Simulation summary

At the r2SCAN+D3(BJ) level, Rb3WO3F3 [R3] (on the lattice of K3WO3F3) shows a static εr of 6.

According to DFT (LDA), Zr3Ti3Sn2Si [P-62m] has a DOS within ~0.2 eV of EF of 0.532 states/eV per atom.

According to WC, LiTaRuSi [F-43m] has a hole effective mass mh* harmonically averaged over directions of 0.616 mₑ.

At the DFT-HSE06 level, HgBe4SSe4 [R3m] shows a crystallographic density Dx of 5.233 g/cm3, an average nearest-neighbour interatomic distance of 2.225 Å, a unit cell dimension a of 3.708 Å, a lattice parameter c of 46.74 Å and a mean distance between the beryllium site and the 4 closest atoms of 2.236 Å.

According to DFT-HSE06, RuCu2Al [F-43m] has an elastic tensor component C44 of 113.3 GPa and a VRH Poisson's ratio of 0.329.

According to DFT-PBEsol, Ba4AsBiO [I4mm] has an average volume per atom of 34 Å³/atom.

At the PBEsol+DMFT level, Ni2In-type MnCoGe (-3% uniaxial deformation along [11-20]) shows a largest paramagnetic-state d-shell local moment at long times of 3.101 μ_B and a maximum equal-time d-shell moment of 3.350 μ_B.

According to DFT-PBEsol, CaTlO6Br [P312] has a softest optical mode frequency at q = 0 (negative if unstable) of 26.47 cm⁻¹.

According to DFT-r2SCAN, L12 TiPd3 [Pm-3m] (biaxially strained by -2% in the (001) plane) has an average volume per atom of 14 Å³/atom. Measurements on unstrained TiPd3 (Pm-3m) find a volume of 13.94 Å³/atom (diffraction).

At the PET-OMat-S (machine-learned potential) level, Ir2Rh2Cu [Cm] shows a bulk modulus B of 250 GPa.

According to DFT-PBEsol, Sc3As2S [Immm] (at 10 GPa) has an average volume per atom of 17 Å³/atom.

At the MS1 level, ordered PbSnSe0.5Te1.5 [R-3m] shows a calculated minimum direct band gap of 0.255 eV.

At the DD-r2SCANH level, ScAs3S6 [R3m] shows a calculated minimum direct band gap of 1.484 eV.

According to DFT-PBEsol, ordered SrS0.2Se0.8 [I4/mmm] (at 1 GPa) has a calculated minimum direct band gap of 2.054 eV.

At the WC level, HfZnIn2 [P4/mmm] shows a softest optical mode frequency at q = 0 (negative if unstable) of 102.9 cm⁻¹.

At the PET-OMat-S (machine-learned potential) level, Ba2Zn3 [P-3m1] (remark: without LO-TO splitting) shows a top zone-centre optical mode of 183 cm⁻¹.